MnPS₃ (C2/m, No. 12) by r²SCAN -> formation energy -0.67 eV per atom
Fe2O3 (Pna21) by r²SCAN+U+rVV10 -> density 5.01 g/cm³, energy above competing phases 41 meV/atom; vs experimental value: Fe2O3 (hematite, R-3c): density 5.2 g/cm³ (298 K)
Cs₃LaCl₆ (P2₁/c, No. 14) by GGA-PBE -> magnetic moment 0.00 μB per atom
Mn₃Bi₂ (Ibam, No. 72) by PBE with spin-orbit coupling in second variation -> orbital moment of the most magnetic atom in PBE 0.090 μB
KAuBr₃ (I4/mmm, No. 139) by r²SCAN+rVV10 -> density 4.96 g/cm³, energy above competing phases 35 meV/atom, cohesive energy 2.74 eV/atom
EuAgSb (P6₃/mmc, No. 194) by r²SCAN -> volume 27.1 Å³ per atom; vs experimental value: volume 27.03 Å³/atom (diffraction)
YbC₂ (I4/mmm, No. 139) by r²SCAN -> formation energy -0.29 eV per atom; vs experimental value: formation enthalpy -17.9 kcal/mol (298.15 K)
Ag3In(PO4)2 (C2/m) by r²SCAN -> volume 12.6 Å³ per atom